compound; space group; case; theory; remark; calculated electronic band gap [eV]; expt.
tetragonal SnIn₄Cu₃; P4mm; -; optB88-vdW; -; 0.00; -
monoclinic Tl₂AsGeH; P2₁/m; -; sX-LDA; -; 0.00; -
monoclinic VCaRbI₂Cl₄; C2; spins alternating (001) planes; WC; doubtful: the gap is so narrow that the bands may be crossed or inverted; 0.12; -
monoclinic CdMg₂I₆; C2/m; at 2 GPa; DFT-LDA; -; 2.16; -
PtOF3; C2/m; on the lattice of NiOF3; MS1; -; 0.00; -
cubic OsMoTa₂; Fm3̄m; +4.5% biaxial strain in the (111) plane, other dimensions held; r²SCAN; -; 0.00; -
orthorhombic CdRb₂CsF₅; Immm; -; HSE; -; 6.30; -
monoclinic PtNiCo₂Hf₄; Pm; at 10 GPa; r²SCAN; -; 0.00; -
orthorhombic Zr₄NO; Pmmm; -; MS-B86bl; -; 0.00; -
tetragonal Ag₆SrAs₂; P4/mmm; -; TPSS; -; 0.00; -
monoclinic HgCu₂O₃; C2/m; -; optB88-vdW; -; 0.00; -
triclinic In₂Ta₂O₂BrCl₇; P1; -; vdW-DF2; -; 1.45; -
Zr2CoAs2; P63/mmc; -; HSE; -; 0.00; -
ScNi2; Fd-3m; +2% uniaxial strain along [001], other dimensions held; HSE; -; 0.00; -
RbAlAsH; P63mc; -; HSEsol; -; 2.65; -
monoclinic TiAlLaO₅; C2/c; +3% biaxial strain in the (001) plane, other dimensions held; HSE; -; 5.19; -
Ti₂ZrHfSe₈; -; freestanding sheet; N12-SX; -; 0.61; -
tetragonal SnHf₂; I4/mmm; +1.5% biaxial strain in the (001) plane; GGA-PBEsol; -; 0.00; -
Nb5In3; Cmmm; -; DFT-LDA; -; 0.00; -
monoclinic fluorobenzoic acid; P2₁; -; DFT-LDA; -; 2.38; -
orthorhombic AlGa₃In₂As₆; C222; +3% biaxial strain in the (001) plane; Hartree-Fock; -; 6.24; -
tetragonal Pt₅LaAs; P4/mmm; -; HSE; -; 0.00; -
hexagonal Sc₃GeN₂; P6₃/mmc; at 1.5 GPa; r²SCAN; -; 0.00; -
rhombohedral HfPbS₃; R3c; -1.6% biaxial strain in the (0001) plane; HSE; -; 1.77; -
triclinic C₆H₈B₂O₄; P1̄; +2.4% biaxial strain in the (010) plane, other dimensions held; evGW@r²SCAN; -; 6.66; -
orthorhombic copper aluminum diselenide; Pmn2₁; -; HSE; doubtful; 0.88; CuAlSe2 (chalcopyrite, I-42d): band gap = 2.67 eV
hexagonal SnSc₂MgO₆; P6̄m2; -; MS2; -; 1.54; -
tetragonal PdRu₃Zr₈; P4/mmm; on the lattice of Ti8Ru3Pd; HSE; -; 0.00; -
orthorhombic MoWSe₄; Cmm2; -; N12-SX; -; 1.53; Mo0.5W0.5Se2 (monolayer, P63/mmc): optical gap = 1.63 eV (monolayer, 12 K, photoluminescence)
Mg5ZnSTe5; P3m1; -; r²SCAN; -; 2.06; -
SnGeSe2; R-3m; -; r²SCAN; -; 0.00; -
tetragonal NiRbCsH₄; I4̄m2; on the lattice of CsRbPdH4; B1WC; -; 2.67; -